DFT results

Crystal & Symmetry & Method & Shear modulus [GPa] & Young's modulus [GPa] & observed \\
\hline
tetragonal Ti7CrGa8 & I4/mmm & r²SCAN & 64 & 160 & - \\
hexagonal WRu3 & P6_3/mmc & r²SCAN & 176 & 449 & - \\
tetragonal Li4HgNiO3 & P4/mmm & r²SCAN & 41 & 108 & - \\
Sr2AgCdSnBi & P3m1 & r²SCAN & 25 & 61 & - \\
NiO & P63/mmc & r²SCAN+U & 99 & 258 & NiO (Fm-3m): shear modulus 90.77 GPa (single crystal, 298 K), Young's modulus 220 GPa (298 K, fully dense) \\
rhombohedral CuScO3 & R3c & r²SCAN & 77 & 203 & - \\
AgZn2InSe4 & I-42m & r²SCAN+rVV10 & 19 & 53 & - \\
MnO(OH) & Cc & r²SCAN+U & 39 & 103 & - \\
cubic Mn2VGe & Fm-3m & r²SCAN & 46 & 121 & - \\
trigonal PbGe2O6 & P321 & r²SCAN & 98 & 253 & - \\
tetragonal Y2CdS4 & I-4m2 & r²SCAN+rVV10 & 35 & 91 & - \\
rhombohedral Si2O3F2 & R-3m & r²SCAN & 29 & 73 & - \\
rhombohedral CaTiO2 & R-3m & r²SCAN+U & 85 & 211 & - \\
GaMoO3 & R-3 & r²SCAN+U & 81 & 217 & - \\
CaB2O4 & P21 & r²SCAN & 111 & 274 & - \\
triclinic Sr3Cu2Tc3O10 & P-1 & r²SCAN+U & 66 & 175 & - \\
monoclinic Be23Si5N22 & Pm & r²SCAN & 177 & 422 & - \\
monoclinic Ba3P2F4 & P2/c & r²SCAN & 20 & 52 & - \\
monoclinic K3LiMg2Mn2Zn7P8Te & Cm & r²SCAN & 32 & 78 & - \\
tetragonal ScTiOsAu & P4/nmm & GGA-PBEsol & 46 & 126 & - \\
ZnBe3Mo4N8 & Pm & r²SCAN & 149 & 380 & - \\
orthorhombic HfZn3 & Imma & r²SCAN & 43 & 114 & - \\
K3Mn5Al2O14 & Cm & r²SCAN+rVV10 & 39 & 102 & - \\
cubic Pd5Se8 & F-43m & r²SCAN & 14 & 38 & - \\
orthorhombic perovskite MgGeO3 & - & r²SCAN & 128 & 321 & - \\
PbAlF7 & P21 & r²SCAN & 50 & 116 & - \\
AlF3 & Pnma & r²SCAN & 52 & 123 & - \\
orthorhombic AuSnO3 & Cmmm & r²SCAN & 56 & 152 & - \\
monoclinic Cd4MnFe4Al6S20 & C2 & r²SCAN & 21 & 53 & - \\
trigonal FeRuIr & P3m1 & r²SCAN & 148 & 376 & - \\
Cu3Co2Se4 & P-42m & r²SCAN & 27 & 71 & - \\
cubic NbSi4N7 & F-43m & r²SCAN & 129 & 326 & - \\